DFT results

crystal & symmetry & case & theory & remark & result & experiment \\
\hline
Sn$_{5}$MgO$_{6}$ & P4mm & +2.25% biaxial strain in the (001) plane, other dimensions held & r2SCAN+D3(BJ) & - & mean distance to the nearest neighbour 2.179 Å; shortest distance from Sn to its first shell of neighbours 2.223 Å; longest distance from Sn to its first shell of neighbours 2.267 Å & - \\
cubic perovskite calcium titanium oxide & - & - & PET-OMAD-S+D3(BJ) (machine-learned potential) & - & volume 11 Å³ per atom & CaTiO3 (Pnma): volume 11.18 Å³/atom (298 K, diffraction) \\
LiH & Fm-3m & - & MACE-MPA-0 (machine-learned potential) & - & energy of formation -0.5 eV per atom & formation enthalpy -90.5 kJ/mol (rock-salt, 298 K) \\
Fe$_{2}$Co$_{2}$N & P4/mmm & at 5 GPa & PBE & - & net moment 1.6 μB per atom & - \\
InGa$_{3}$Te$_{2}$Se$_{2}$ & P3m1 & +1% biaxial strain in the (0001) plane & PBE+D3(BJ) & - & lattice constant a 4.037 Å; lattice constant c 16.25 Å; density 5.335 g/cm³; mean distance to the nearest neighbour 2.587 Å; shortest distance from Ga to its first shell of neighbours 2.449 Å; longest distance from Ga to its first shell of neighbours 2.671 Å & - \\
Sc$_{2}$BiFeO$_{6}$ & Cm & +2% biaxial strain in the (001) plane & HSE06 & - & net moment 0.5 μB per atom & - \\
tin & Ia$\bar{3}$ & - & rev-vdW-DF2 & - & density of states within about 0.2 eV of the Fermi level 0.317 states/eV per atom & - \\
Ta$_{2}$Nb$_{2}$TeSe$_{7}$ & - & 2D sheet & r2SCAN & - & calculated band gap 0.0 eV & - \\
YScTa$_{2}$O$_{8}$ & P2 & -0.75% biaxial strain in the (010) plane & r2SCAN & - & volume 12 Å³ per atom & - \\
Ge$_{2}$S$_{3}$Se & - & 2D sheet & PBE & doubtful & electron affinity 5.9 eV & - \\
cubic Pb$_{2}$LuNbO$_{6}$ & - & - & PBE0 & - & calculated band gap 4.5 eV & - \\
SrTiN2 & P4/nmm & at 15 GPa & PBEsol & - & lowest optical phonon at the zone centre (negative if imaginary) 122.6 cm⁻¹ & - \\
ScInGa$_{2}$O$_{6}$ & P$\bar{3}$m1 & - & PBEsol & - & hole mass (harmonic mean over directions) 2.059 m_e & - \\
GaAlN2 & P3m1 & - & PBE+D3(BJ) & - & energy relative to the Pmn21 structure 3.89 meV/atom & - \\
tetradymite-type Bi$_{2}$SeTe$_{2}$ & R$\bar{3}$m & - & rev-vdW-DF2 & without LO-TO splitting & top optical phonon 146 cm⁻¹ & highest zone-centre phonon 154.7 cm⁻¹ (4 K, Raman scattering) \\
antiperovskite Ca3SnO & Pm-3m & - & PBEsol & - & density 3.869 g/cm³; mean distance to the nearest neighbour 2.590 Å; lattice constant a 4.783 Å; mean distance from the Sn site to its 12 nearest neighbours 3.382 Å & a = 4.834 Å (antiperovskite) \\